Simulation summary

We ran PBEsol on ZnMg4SeTe4 in I-4m2 and found that its average volume per atom is 30.7 Å³ per atom.

We ran r2SCAN on GaPd2Ti2Sb in Ama2 (at 2.5 GPa) and found that its average volume per atom is 18.2 Å³ per atom.

When MgZn3Se4 in P-43m is calculated with r2SCAN, the average volume per atom is 23.6 Å³ per atom.

When Bi4As2Se3 in P-3m1 (+0.75% uniaxial strain along [1-100]) is calculated with HSE06+D3, the average volume per atom is 27.9 Å³ per atom.

We ran AM05 on Al2PtCo2IrMn2 in P-4m2 and found that its average volume per atom is 12.6 Å³ per atom.

When GeSnC in Ima2 is calculated with r2SCAN, the average volume per atom is 17.9 Å³ per atom.

When Ni7PdPtMn3 in Fmmm is calculated with PET-OMat-S (machine-learned potential), the average volume per atom is 12.1 Å³ per atom.

Experimentally, CH4N2S (P21/c) at ambient pressure has a volume of 11.88 Å³/atom (diffraction). We ran PET-MAD-S 1.6+D3(BJ) (machine-learned potential) on CH4N2S in P21/c (at 4 GPa) and found that its average volume per atom is 9.6 Å³ per atom.